DFT results

AM05 predicts that TbB2 in P6/mmm has an average volume per atom of 11.9 A^3/atom. In experiments on it, the volume is 12.20 Å³/atom (diffraction). r2SCAN0 predicts that rock salt MnO has a zone-center transverse-optic mode frequency ω$_{TO}$ of 274 cm⁻¹. In the lab, it shows a zone-centre TO phonon of 262 cm⁻¹ (infrared reflectivity oscillator fit).